Computed values

Calculations on orthorhombic tridymite (silicon(IV) oxide) (space group C2221) with SevenNet-0 (machine-learned potential) yield a V/N of 15.8 A^3/atom. Measurements on it find a volume of 15.08 Å³/atom (diffraction).
Calculations on Sc4AlGaN6 (scandium aluminum gallium nitride) (space group Cm) with revPBE yield a V/N of 12.9 A^3/atom.
With vdW-DF-cx, we obtain for CoSBr (space group Pmmn) a V/N of 19.4 A^3/atom.
With PET-OMAD-S (machine-learned potential), we obtain for In3As2Sb (space group I-4m2) a V/N of 30.3 A^3/atom.
Calculations on rock-salt cadmium monoxide with PBE+D3(BJ) yield a V/N of 13.3 A^3/atom. In the lab, it shows a volume of 12.94 Å³/atom (diffraction).
With r²SCAN, we obtain for Mg3ZnTe2Se2 (space group Cmmm) a V/N of 23.1 A^3/atom.
With PBEsol, we obtain for spinel MgAl2Se4 a V/N of 22.1 A^3/atom.
Calculations on In3AsSb2 (space group Imm2) with PBE yield a V/N of 34.4 A^3/atom.
Calculations on ScAlO3 (space group R3c) with r²SCAN yield a V/N of 9.8 A^3/atom. Experimentally, ScAlO3 (Pnma) has a volume of 9.30 Å³/atom (293 K, diffraction).
With LDA, we obtain for RuVO4 (space group Cmmm) a V/N of 9.7 A^3/atom.
With PBEsol, we obtain for FeCo intermetallic (space group Pm-3m) a V/N of 10.9 A^3/atom. Measurements on FeCo (Pm-3m) find a volume of 11.66 Å³/atom (diffraction).
With MACE-MPA-0+D3(BJ) (machine-learned potential), we obtain for VP2O7 (space group P21) a V/N of 12.9 A^3/atom. As measured, it has a volume of 12.38 Å³/atom (diffraction).
Calculations on NaLiH2 (space group P4/mmm) with PBEsol yield a V/N of 11.1 A^3/atom.
Calculations on ZnCd5O6 (zinc cadmium oxide) (space group P31m) with SevenNet-l3i5 (machine-learned potential) yield a V/N of 16.2 A^3/atom.
Calculations on BiSb3Se2TeS3 (space group Cm) with PBE+D3(BJ) yield a V/N of 26.2 A^3/atom.
Calculations on InSnO3I (space group Pmmm) with PBEsol yield a V/N of 17.0 A^3/atom.
With MEAM (force field), we obtain for CoNi3 intermetallic (space group P63/mmc) a V/N of 11.0 A^3/atom.
With MACE-MPA-0 (machine-learned potential), we obtain for Co2Ni2GeSi3 (space group Amm2) (remark: doubtful: it relaxed to a cell whose proportions differ from the given one's by over 8%) a V/N of 11.8 A^3/atom.
Calculations on HfZr2TiO8 (hafnium zirconium titanium oxide) (space group Cmm2) with PET-OMat-S (machine-learned potential) yield a V/N of 12.4 A^3/atom.
With PET-OMat-S (machine-learned potential), we obtain for Cs2SnBr5Cl (space group I4mm) a V/N of 39.1 A^3/atom.
With PBE, we obtain for pyrite-type palladium diselenide a V/N of 20.5 A^3/atom. In experiments on PdSe2 (Pbca), the volume is 21.20 Å³/atom (diffraction).
Calculations on HfZrI8 (hafnium zirconium iodide) (space group P2) with PET-MAD-S 1.6+D3(BJ) (machine-learned potential) yield a V/N of 40.1 A^3/atom.
With MACE-MPA-0 (machine-learned potential), we obtain for Ni3Al4 (space group C2/m) a V/N of 12.5 A^3/atom.
With PBE, we obtain for ZrTa3C4 (space group P21/m) a V/N of 11.6 A^3/atom.
With PET-OMat-S (machine-learned potential), we obtain for Si4GeC3 (space group P-43m) a V/N of 12.9 A^3/atom.
With PBE+D3(BJ), we obtain for HfSnSe4 (hafnium tin selenide) (space group C2/m) a V/N of 25.1 A^3/atom.
Calculations on TaPO (space group P21/c) with PBE yield a V/N of 14.5 A^3/atom.
Calculations on InSbSeTe2 (space group R3m) with PET-MAD-S 1.6+D3(BJ) (machine-learned potential) yield a V/N of 29.4 A^3/atom.
With PBE+D3(BJ), we obtain for Lu4MgHgS8 (lutetium magnesium mercury sulfide) (space group F-43m) a V/N of 23.6 A^3/atom.
With PET-OMAD-S (machine-learned potential), we obtain for Bi2Sb2SeSTe4 (space group Cm) a V/N of 30.6 A^3/atom.
Calculations on Sc2AlGaO6 (scandium aluminum gallium oxide) (space group R3) with MACE-MPA-0 (machine-learned potential) yield a V/N of 10.5 A^3/atom.
With PBEsol, we obtain for ilmenite cobalt titanium trioxide a V/N of 9.9 A^3/atom. Measurements on CoTiO3 (R-3) find a volume of 10.31 Å³/atom (diffraction).